{"compound": "rhombohedral InAl4PAs4", "space_group": "R3m", "system": "+3% isotropic strain within the (0001) plane", "method": "GW (G0W0@r²SCAN)", "theoretical direct band gap [eV]": 1.736}
{"compound": "monoclinic Ga3Al2As3P2", "space_group": "Cm", "method": "PBEsol", "theoretical direct band gap [eV]": 1.308}
{"compound": "MgZnSc4O8", "space_group": "R3m", "system": "on the lattice of MgZnGa4O8", "method": "HSE06", "theoretical direct band gap [eV]": 5.715}
{"compound": "tetragonal Na2InGaSe4", "space_group": "I-4", "method": "HISS", "theoretical direct band gap [eV]": 2.959}
{"compound": "rhombohedral Ga4BAs5", "space_group": "R3m", "system": "+1% strain along [11-20], no Poisson relaxation", "method": "PBE0", "theoretical direct band gap [eV]": 1.231, "strain energy E_s [meV/atom]": 0.994, "uniaxial stress (+ tensile, − compressive) [GPa]": 1.505}
{"compound": "In4GeP2S", "space_group": "I-42m", "method": "SCAN", "theoretical direct band gap [eV]": 0.544}
{"compound": "CaZn3Se4", "space_group": "P-43m", "method": "rVV10", "theoretical direct band gap [eV]": 1.164}
{"compound": "magnesium oxide", "system": "shear strain of +3% between the [001] and [110] directions", "method": "B1WC", "theoretical direct band gap [eV]": 6.152, "experimental value": "unstrained MgO (rock salt, Fm-3m): band gap = 7.83 eV"}